crystal, space group, case, theory, remark, atomic volume [Å³ per atom], measured
monoclinic C₂₂H₁₄N₂, P2₁/c, -, r²SCAN+D3(BJ), -, 9.1, "volume 9.59 Å³/atom (293 K, diffraction)"
monoclinic SrSnSb₂O₈, C2/m, -, GGA-PBEsol, -, 14.9, -
HfSn2S2Se4, Cm, +1.6% uniaxial strain along [010], rev-vdW-DF2, -, 25.3, -
orthorhombic Fr₉Bi₂Sb, Immm, -2.25% biaxial strain in the (010) plane, PET-MAD-S 1.6 (machine-learned potential), doubtful: it relaxed to a cell whose proportions differ from the given one's by over 8%, 58.0, -